Simulation summary

CdTeMoO<sub>6</sub> in P-42<sub>1</sub>m
functional: PBE+D3(BJ)
lowest zone-centre optic mode frequency (negative when imaginary): 48.06 1/cm
ε<sub>∞</sub> (isotropic average): 4.869
long-wavelength index of refraction (isotropic average): 2.207
extraordinary minus ordinary refractive index: -0.243
measured: size of the birefringence = 0.2868 (at 514 nm, optically negative, ordinary less extraordinary index)

IrCoCuAl in F-43m
functional: MACE-MPA-0 (machine-learned potential)
polycrystalline longitudinal sound velocity: 5.066 km/s
transverse elastic wave velocity in the polycrystal: 2.482 km/s
elastic-constant Debye temperature T<sub>D</sub>: 355.1 K